Simulation summary

trigonal selenium (space group P3_221, #154) by PBE+D3(BJ) -> average volume per atom 24.4 Å³ per atom; vs measured: volume 27.26 Å³/atom (diffraction)
ordered InSe0.75S0.25 (space group P-6m2, #187) by rev-vdW-DF2 -> average volume per atom 29.2 Å³ per atom